Within PBEsol, Cs2CuRhF6 (Fm-3m, #225) is found to have a softest optical mode frequency at q = 0 (negative if unstable) of 78.01 cm⁻¹, an absorption edge at α = 10 μm⁻¹ of 0.996 eV, a reflectance R at λ = 589 nm of 57.46 % and a n(589 nm) of 0.312.

Ru2CoAl2 (I4/mmm, #139) was studied in LDA, where its electronic DOS in a window of about ±0.2 eV centered on the Fermi energy equals 0.926 states/eV per atom, its spin polarisation in the vicinity of the Fermi level equals -19.97 % and its maximum site-projected spin moment equals 1.805 μB.

Sc2InO (R-3m) (at 4.5 GPa) was studied in SCAN, where its computed bandgap equals 0.0 eV.

HgCd4Te5 (Cm, #8) (at the lattice parameters of HgZn4Te5) was studied in r2SCAN+rVV10, where its harmonic mean of the directional hole effective masses equals 0.185 mₑ.

Ag3NpO4 (Fmmm, #69) was studied in SevenNet-l3i5 (machine-learned potential), where its softest optical mode frequency at q = 0 (negative if unstable) equals -150.9 cm⁻¹.

Within PBEsol+DMFT, W2Ir3Co3 (P-6m2) is found to have a long-time d-shell moment in the paramagnet (maximum over sites) of 0.323 μB, a largest equal-time local magnetic moment of any d shell of 1.492 μB and a quasiparticle mass enhancement of 1.448.

Within HSE06, Rb2PtBrCl2I (Amm2, #38) (remark: doubtful) is found to have a harmonic mean of the directional hole effective masses of 2.126 mₑ.

Ti2Ru4Ni2Al3Si (I4mm, #107) ((001)-plane biaxial strain: -3%, cell clamped out of plane) was studied in PET-OMat-S (machine-learned potential), where its strain energy E_s equals 37.19 meV/atom and its mean biaxial stress (tension positive) equals -15.83 GPa.

Hf2ScN (P63/mmc, #194) was studied in PBEsol, where its ΔH_f equals -1.0 eV per atom.

C6H6O4 (P21, #4) (at p = 4 GPa) was studied in HSE06+D3, where its volume per atom equals 8 Å^3/atom. In the lab, C6H6O4 (P21) at ambient pressure shows a volume of 9.73 Å³/atom (173 K, diffraction).

YS2 (C2/m, #12) was studied in HSE06, where its volumetric mass density equals 3.710 g/cm^3, its mean nearest-neighbor separation equals 2.505 Å, its a equals 8.796 Å, its cell length b equals 4.295 Å, its c equals 7.286 Å and its angle between the a and c axes of the conventional cell equals 95.50 °. When YS2 (phase not stated) is measured, the density is 4.25 g/cm³.

Within PBEsol+DMFT, CoPdB2 (P21/c, #14) is found to have a long-time d-shell moment in the paramagnet (maximum over sites) of 0.186 μB, a largest equal-time local magnetic moment of any d shell of 1.435 μB and a quasiparticle mass enhancement of 1.282.

Sb4N6O (Pnnm, #58) was studied in HSE06, where its electron band mass equals 0.28 mₑ.

Within LAK, Mg3Pt3Ga2 (Immm, #71) is found to have an electronic DOS in a window of about ±0.2 eV centered on the Fermi energy of 0.264 states/eV per atom.

Within r2SCAN, CsK2Cl3 (P-3m1, #164) is found to have a volume per atom of 35 Å^3/atom.

Within PBEsol, Li3CrO3H3 (R3, #146) is found to have a computed E_g^dir of 1.675 eV.

Within HSE06, HfCuSiP (P4/nmm, #129) is found to have an electronic DOS in a window of about ±0.2 eV centered on the Fermi energy of 0.119 states/eV per atom.

Within r2SCAN, LiNbO3-type ZnSnO3 (R3c, #161) (under biaxial strain of +0.75% in the (11-20) plane) is found to have a harmonic mean of the directional hole effective masses of 2.266 mₑ, a strain energy E_s of 1.075 meV/atom and a mean biaxial stress (tension positive) of 2.249 GPa.

Na2AlGaSSe3 (P1) (on the lattice of Cu2AlGaSSe3) was studied in r2SCAN, where its harmonic mean of the directional hole effective masses equals 2.220 mₑ.

ZrNi2Sb2 (I4/mmm, #139) was studied in r2SCAN, where its ΔH_f equals -0.2 eV per atom.

Within rVV10, C22H16N2 (P21/c, #14) (at p = 2 GPa) is found to have a computed E_g^dir of 1.822 eV.

ZrCrIr6 (P4/mmm, #123) (at the lattice parameters of TaCrIr6) was studied in MS0, where its electronic DOS in a window of about ±0.2 eV centered on the Fermi energy equals 0.675 states/eV per atom, its spin polarisation in the vicinity of the Fermi level equals 16.90 % and its maximum site-projected spin moment equals 1.842 μB.

Cs4K2SbP (P-6m2, #187) (-1% [0001] uniaxial strain) was studied in r2SCAN, where its electron band mass equals 0.21 mₑ.

Within vdW-DF-C09, BaCaMo2O8 (I-4, #82) is found to have a computed E_g^dir of 3.573 eV.

RuAsSe (P21, #4) (under biaxial strain of +2% in the (001) plane) was studied in r2SCAN-L, where its volume per atom equals 19 Å^3/atom.

Within PET-MAD-S 1.6 (machine-learned potential), Ga5AlAs2Sb4 (C2, #5) is found to have a θ_D^el of 277.3 K.

K2NaUBr6 (Fm-3m, #225) was studied in HSE06 (remark: doubtful: it includes the strain energy of another functional's geometry), where its ΔH_f equals -1.9 eV per atom.

α-MnSO4 (under biaxial strain of -1.2% in the (001) plane) was studied in PET-OMat-S (machine-learned potential), where its softest optical mode frequency at q = 0 (negative if unstable) equals 83.95 cm⁻¹.

Al2B2P3Sb (R3m, #160) was studied in PBEsol, where its computed bandgap equals 0.5 eV.

Within r2SCAN, Cd2Hg2Se3S (Pm, #6) is found to have a ΔH_f of -0.5 eV per atom.

Nb5Mo4 (P-3m1, #164) was studied in PBEsol, where its θ_D^el equals 388.0 K.

La3FeAl2O9 (Cmmm) (-1.6% uniaxial strain along [010]) was studied in PBEsol (remark: doubtful), where its volume per atom equals 11 Å^3/atom.